DFT results

Within r2SCAN0, rhombohedral ordered ScAl0.75Ga0.25O3 in R3 is found to have a calculated Eg of 7.50 eV.
In experiments on bulk Tb (P63/mmc), the band gap is 0 eV (a metal, no gap). Within PBE, the (0001) face of α-Tb (5.6 Å film) is found to have a calculated Eg of 0.00 eV.
Within HSE06, the (100) surface of Ga2AlSbAs2 in Imm2 (8.3 Å film) is found to have a calculated Eg of 1.40 eV.
Within WC, monoclinic ordered Hf0.5Zr0.5CoNiSi2 in C2/m is found to have a calculated Eg of 0.00 eV.
Within PW91, La3SeS2 in Immm is found to have a calculated Eg of 0.00 eV.
Experimentally, bulk MgGeO3 (Pbca) has an optical gap of 5.68 eV (polycrystal, 295 K, diffuse reflectance). Within RPBE, the (100) face of monoclinic MgGeO3 in C2/m (18.5 Å film) is found to have a calculated Eg of 2.43 eV.
Within HSE06@PBE, the (11-20) face of rhombohedral ordered Si0.25Ge0.75 in R3m (6.0 Å film, hydrogen-capped) is found to have a calculated Eg of 1.98 eV.
In experiments on bulk Zn2GeO4 (R-3), the band gap is 4.4 eV (powder, diffuse reflectance). Within PBEsol, the (110) face of tetragonal Zn2GeO4 in I-42d (7.6 Å film) is found to have a calculated Eg of 2.23 eV.
The (100) face of orthorhombic Ga3P2As in Imm2 (7.8 Å film) was studied in HSE06@PBE, where its calculated Eg equals 1.82 eV.
tetragonal ordered HfSn0.5Si0.25Ge0.25O4 in P-4m2 was studied in PBE, where its calculated Eg equals 3.36 eV.
The (001) face of tetragonal Pd2Pt in I4/mmm (17.8 Å film) was studied in PW91, where its calculated Eg equals 0.00 eV.
When bulk Cs2TeI6 (Fm-3m) is measured, the band gap is 1.5 eV (indirect). Within PBE, the (111) face of cubic Cs2TeI6 in Fm-3m (6.7 Å film) is found to have a calculated Eg of 1.76 eV.
Experiment gives InAs (wurtzite, P63mc) a band gap of 0.48 eV (nanostructure, 10 K, polarized photocurrent spectroscopy). Within PBE, the (10-10) surface of wurtzite InAs in P63mc (11.3 Å film) is found to have a calculated Eg of 0.52 eV.
Within HSE03, monoclinic ordered NaMgSb0.25P0.75 in Cm is found to have a calculated Eg of 0.67 eV.
Within PBE, the (010) face of orthorhombic NbYSi4 in Amm2 (5.5 Å film) is found to have a calculated Eg of 0.00 eV.
The (11-20) face of rhombohedral ordered Cd0.4Zn0.6S0.6Se0.4 in R3m (3.9 Å film) was studied in LDA, where its calculated Eg equals 2.32 eV.
rhombohedral NbZrBSi in R3m was studied in PBE, where its calculated Eg equals 0.00 eV.
Within WC, Al3InN4 in Pm-3m is found to have a calculated Eg of 1.98 eV.
The (11-20) surface of ZnGeCSe in R3m (3.5 Å film) was studied in vdW-DF2, where its calculated Eg equals 1.57 eV.
Experimentally, bulk SnSe (phase not stated) has a band gap of 0.9 eV (indirect, bulk). Within PBE, the (001) face of NaCl-type SnSe (9.0 Å film) is found to have a calculated Eg of 0.30 eV.
Within HSE06@PBE, tetragonal ordered Ba0.5Sr0.5HfO3 in I-42m is found to have a calculated Eg of 5.72 eV.
Within HSE06@PBE, the (100) surface of SrCdSbF in P4/nmm (6.6 Å film) is found to have a calculated Eg of 0.61 eV.
Fe2CoCu in Pmmm was studied in PBE, where its calculated Eg equals 0.00 eV.
The (10-10) face of 2H-Ge (10.4 Å film, hydrogen-capped) was studied in WC, where its calculated Eg equals 0.82 eV.
trigonal Tl3As5O9 in P31m was studied in PBE0@PBE, where its calculated Eg equals 4.56 eV.
Experimentally, HGaO2 (Pnma) has a band gap of 4.9 eV (nanostructure, UV-vis absorption). The (010) face of tsumgallite (HGaO2) (7.4 Å film) was studied in PBEsol, where its calculated Eg equals 2.56 eV.
Within PBE, the (010) face of monoclinic ordered Sb2S1.5Te1.5 in C2/m (8.2 Å film) is found to have a calculated Eg of 1.28 eV.
orthorhombic FeNi in Pmma was studied in vdW-DF2, where its calculated Eg equals 0.00 eV.
A freestanding sheet of ordered Hf0.75Zr0.25S0.5SeTe0.5 was studied in HSEsol, where its calculated Eg equals 0.68 eV.
Within HSE06@PBE, a freestanding sheet of monoclinic ordered In0.75Ga0.25Se0.75S0.25 in Pm (2 layers) is found to have a calculated Eg of 1.84 eV.
A sheet of In4Se3S in C2/m (2 layers) was studied in r2SCAN+D3(BJ), where its calculated Eg equals 1.60 eV.
Within PBE, the (11-20) surface of CdHgSSe in R3m (6.5 Å film) is found to have a calculated Eg of 1.16 eV.